Simulation summary

With PBE, we obtain for Sr2MnO3 (space group Immm) a volume of 15.1 Å³ per atom.
With revPBE, we obtain for Fe2IrPd (space group P4/mmm) (remark: doubtful: the average over energy may be far from the value at the Fermi level itself, and can even change the other way) a density of states within about 0.4 eV of the Fermi level of 0.763 states/eV per atom.
With PBEsol, we obtain for Mn2Pd5Pt (space group No. 123) a lattice constant a of 3.848 Å, a lattice constant c of 7.722 Å, a density of 12.15 g/cm³ and a mean distance to the nearest neighbour of 2.721 Å.
With PBE+D3, we obtain for ordered Sn0.75Ge0.25S2 (space group No. 10) (using the Sn3GeSe8 cell parameters) a calculated band gap of 0.67 eV.
As measured, unstrained Ir (Fm-3m) has a volume of 14.15 Å³/atom (diffraction). Calculations on face-centered cubic Ir ((111) plane strained biaxially by +1.5%) with PBE yield a volume of 14.8 Å³ per atom.
Calculations on Sn2GeSiO6 (space group R3) with SevenNet-l3i5 (machine-learned potential) yield a lowest optical phonon at the zone centre (negative if imaginary) of 104.3 cm⁻¹.
With PBEsol, we obtain for Al2As3In (space group No. 156) a bulk modulus of 66 GPa.
With r²SCAN+rVV10, we obtain for ordered Ta0.5Nb0.5O2 (space group No. 47) (under 9 GPa pressure) a density of states within about 0.4 eV of the Fermi level of 0.369 states/eV per atom.
Calculations on B2 AlRh (space group No. 221) (using the MnRh cell parameters) with PBE yield a bulk modulus of 169 GPa.
With PBEsol, we obtain for ordered Cd0.875Hg0.125Se (space group No. 8) a hole mass (harmonic mean over directions) of 0.112 m_e.
Calculations on HfSSe3Zr (space group No. 156) ((0001) plane strained biaxially by +0.75%) with PBE+D3(BJ) (remark: without LO-TO splitting) yield a highest zone-center phonon of 308 cm⁻¹.
With PBEsol, we obtain for CdGe2HgSr4 (space group No. 166) a formation energy of -0.53 eV per atom.
With PBE0@PBE, we obtain for ordered Ga0.5Al0.5N (space group No. 31) ((100) plane strained biaxially by +1.5%) a calculated smallest direct gap of 4.630 eV.
With PBE, we obtain for nickeline (AsNi) ([11-20] axis strained uniaxially by +1.5%) a density of states within about 0.2 eV of the Fermi level of 0.610 states/eV per atom, an energy relative to the unstrained cell of 1.150 meV/atom and a uniaxial stress, positive in tension of 1.605 GPa.
Calculations on S2Se2TaW (space group No. 156) ((0001) plane strained biaxially by +0.75%) with r²SCAN+rVV10 yield a calculated band gap of 0.00 eV.
With PBE, we obtain for monoclinic AlNbO4 (space group C2/m) a volume of 12.1 Å³ per atom.
With PET-OMat-S (machine-learned potential), we obtain for HfO4V (space group No. 115) a lowest optical phonon at the zone centre (negative if imaginary) of -71.61 cm⁻¹.
Calculations on L1₂-ordered AgPt3 ((110) plane strained biaxially by +0.5%) with PET-OMat-S (machine-learned potential) (remark: without LO-TO splitting) yield a highest zone-center phonon of 187 cm⁻¹.
Calculations on Fe5Ni2Pt3 (space group No. 123) (under 5 GPa pressure) with PBEsol yield a change in volume of -2.134 %.
With PBEsol, we obtain for ordered AlAs0.5Sb0.5 (space group No. 156) a bulk modulus of 61 GPa.
Calculations on Ga2InP2Sb (space group No. 119) with PBEsol yield a volume of 24.5 Å³ per atom.
With r2SCAN, we obtain for Cs3LuBr6 (space group Fm-3m) (at 0.5 GPa) a lattice constant a of 12.08 Å, a density of 3.964 g/cm³, a mean distance to the nearest neighbour of 3.092 Å, a shortest distance from Lu to its first shell of neighbours of 2.719 Å, a longest distance from Lu to its first shell of neighbours of 2.719 Å and a change in volume of -3.232 %.
Calculations on ordered Ta0.4Nb0.6C (space group No. 71) ([100] axis strained uniaxially by -1.5%) with PBE yield a density of states within about 0.2 eV of the Fermi level of 0.334 states/eV per atom.
Calculations on ordered Hf0.4Ti0.6N (space group No. 139) ([100] axis strained uniaxially by +1.5%) with PBEsol yield a density of states within about 0.2 eV of the Fermi level of 0.375 states/eV per atom, an energy relative to the unstrained cell of 3.010 meV/atom and a uniaxial stress, positive in tension of 6.341 GPa.